Computed values

1. Bi2SeTe2, atomically thin sheet: revPBE EA 4.55 eV
2. AgNCO in R3m: DFT (LDA) electron effective mass 0.71 m0
3. InAuSb2 in P3m1: PET-OMat-S (machine-learned potential) atomic volume 33.1 Å^3/atom
4. rock-salt CsBr in Fm-3m: DFT-PBEsol volumetric mass density 3.805 g/cc, mean distance to the closest neighbouring atom 3.594 Å, lattice parameter a 7.189 Å, mean distance between the bromine site and the 6 closest atoms 3.594 Å [experiment: a = 7.23 Å (β, rock-salt); CsBr (CsCl structure, Pm-3m): density = 4.456 g/cm³]
5. rhombohedral GeTe, (11-20) biaxial strain, ε = +1.6%: DFT-PBEsol strain energy per atom 3.693 meV/atom, mean in-plane normal stress in the tension-positive convention 1.415 GPa
6. wurtzite AlAs in P63mc, +1.5% shear strain between [0001] and [11-20]: DFT (LDA) min. optical phonon freq. at Γ (imag. as negative) 67.82 1/cm, direction-averaged optical dielectric constant 9.488 [experiment: unstrained AlAs (phase not stated): electronic permittivity = 8.16 (printed as refractive index squared)]
7. TiMoC in R3m: DFT-PBE atomic volume 12.8 Å^3/atom
8. WReO6 in P4/mmm, (001) biaxial strain, ε = +0.75%: DFT-PBE atomic volume 13.9 Å^3/atom
9. CoSb2Te4, atomically thin sheet, in-plane ε_xx = ε_yy = -1.5%: DFT-PBE spin polarization near E_F 57.58 %, highest spin magnetic moment among all atomic sites 0.884 μ_B, strain energy per atom 3.596 meV/atom, avg. in-plane σ_2D (tension > 0) -1.841 N/m
10. ordered W0.5Mo0.5Te2, atomically thin sheet, in-plane ε_xx = ε_yy = -1%: DFT-PBE DOS near E_F (about ±0.2 eV) 0.180 states/eV per atom, strain energy per atom 2.840 meV/atom, avg. in-plane σ_2D (tension > 0) -1.250 N/m
11. Ta2SbAsO10 in Pm, 10 GPa: MACE-MPA-0 (machine-learned potential) atomic volume 13.0 Å^3/atom
12. cubic diamond (C), (111) biaxial strain, ε = +0.75%: DFT-PBEsol atomic volume 5.7 Å^3/atom [experiment: unstrained C (Fd-3m): volume = 5.67 Å³/atom (diffraction)]
13. ordered In0.75Ga0.25As0.25Sb0.75 in Pmm2, +0.8% uniaxial strain parallel to [010]: PBE+D4 computed E_g 0.00 eV
14. AlGaZnO4 in R3m, +3% uniaxial strain along [11-20]: DFT-PBE ⟨ε_⊥⟩ -1.119 %
15. ordered SrBr1.5I0.5 in P-6m2, (10-10) biaxial strain, ε = +2.25%: DFT (LDA) computed lowest direct bandgap 2.704 eV
16. MoSeTe in Pm: vdW-DF-C09 E_f -0.41 eV per atom
17. Ag2S in Cmcm, -0.8% biaxial strain in the (001) plane: DFT-PBEsol longest S–X distance (X = first-shell neighbor) 2.612 Å
18. ScAl3O6 in R3: rigid-ion Morse (force field) atomic volume 9.2 Å^3/atom
19. GaAlNSb in Pmm2: PBE+D3(BJ) (remark: doubtful: it includes the strain energy of another functional's geometry) E_f -0.15 eV per atom
20. In2S3 in Cc: PET-OMat-S (machine-learned potential) atomic volume 27.9 Å^3/atom [experiment: In2S3 (R-3c): volume = 21.83 Å³/atom (diffraction)]
21. Ge3Sn in C2/m, +3% shear strain between [001] and [010]: DFT (LDA) computed E_g 0.00 eV
22. RbPb2PBr2 in P-6m2, (0001) biaxial strain, ε = +1%: HSE06@PBE computed E_g 0.51 eV
23. GeWO5 in Pmma, +1% uniaxial strain parallel to [100]: MACE-MPA-0 (machine-learned potential) strain energy per atom 0.789 meV/atom, uniaxial tensile stress (negative in compression) 2.213 GPa
24. InGa2P3 in P3m1: PET-OMAD-S (machine-learned potential) Voigt–Reuss–Hill shear modulus 36.60 GPa, VRH Young's modulus 93.87 GPa, C11 125.8 GPa, C12 46.40 GPa, C13 39.70 GPa, C33 143.8 GPa
25. Ga2PSb in R3m, -3% biaxial strain in the (0001) plane, other dimensions held: DFT-PBEsol DOS near E_F (about ±0.2 eV) 0.053 states/eV per atom, strain energy per atom 23.35 meV/atom, mean in-plane normal stress in the tension-positive convention -5.344 GPa
26. Sr2ZrSnO6 in P4/mmm: TPSS (remark: doubtful: it includes the strain energy of another functional's geometry) E_f -2.84 eV per atom
27. rock-salt AgF in Fm-3m, (110) biaxial strain, ε = +1%: DFT-PBE average v_F 2.160 10⁵ m/s
28. RbSbF6 in R-3, -1.2% biaxial strain in the (10-10) plane: DFT-PBEsol computed E_g 5.02 eV
29. B1 AlN, 10 GPa: MEAM (force field) K_0 328 GPa [experiment: AlN (rock-salt, Fm-3m): bulk modulus = 221 GPa (high-pressure phase, zero-pressure value, energy-dispersive XRD)]
30. Sr3PCl3 in Pm-3m, same cell size and shape as Ca3PCl3: PET-OMat-S (machine-learned potential) (remark: without LO-TO splitting) highest phonon wavenumber at q = 0 (without LO–TO splitting) 284 1/cm
31. G-phase Ta6Ni16Si7: DFT-PBE net magnetic moment μ 0.00 μB per atom
32. ScGe2SbS5, sheet, +0.5% biaxial strain in its plane: DFT-PBEsol electron effective mass 2.56 m0